DFT results

ordered Mg0.25Zn0.75S0.875Se0.125 in #156, In-on-Zn substitution (In_Zn) (site 3 of 6), 1 in every 18 substituted by HSE => calculated largest energy gap near the Fermi level 2.035 eV, total spin magnetic moment of the cell 1 μ_B, maximum site-projected spin moment 0.260 μ_B
UO2F2, H substituting for F in a sheet, 1 in 14 by PBEsol+U => calculated largest energy gap near the Fermi level 3.756 eV, calculated ε(lowest unoccupied) − ε(highest occupied) 3.756 eV
scheelite-type calcium molybdate in #88, Mg-on-Ca substitution (Mg_Ca), 1 in every 8 substituted by HSE => calculated largest energy gap near the Fermi level 4.898 eV, calculated ε(lowest unoccupied) − ε(highest occupied) 4.898 eV [experiment: undoped CaMoO4 (tetragonal scheelite, I41/a): band gap = 4.5 eV (single crystal, optical absorption)]
MgAl2O4 (magnesium aluminum oxide) in #63 by BEEF-vdW => calculated largest energy gap near the Fermi level 5.064 eV, calculated ε(lowest unoccupied) − ε(highest occupied) 5.064 eV
Cs3ReO4 in #44, F-on-O substitution (F_O) (5-fold site), 1 in every 16 substituted by r2SCAN+rVV10 => calculated largest energy gap near the Fermi level 1.588 eV, calculated ε(lowest unoccupied) − ε(highest occupied) 1.588 eV
YLu2TaO7 in Cmcm, neutral Y vacancy, 44-atom cell by HSE => calculated largest energy gap near the Fermi level 3.565 eV, calculated ε(lowest unoccupied) − ε(highest occupied) 0.000 eV, total spin magnetic moment of the cell 3 μ_B, maximum site-projected spin moment 0.774 μ_B
ordered BeCd0.25Zn0.75Te2 in #156 by HSE => calculated largest energy gap near the Fermi level 2.119 eV, calculated ε(lowest unoccupied) − ε(highest occupied) 2.119 eV
Ca2SnO4 (calcium orthostannate) in #55, Gd-on-Ca substitution (Gd_Ca), 1 in every 8 substituted by B3LYP => calculated largest energy gap near the Fermi level 3.782 eV, calculated ε(lowest unoccupied) − ε(highest occupied) 0.000 eV [experiment: undoped Ca2SnO4 (Pbam): band gap = 5.05 eV]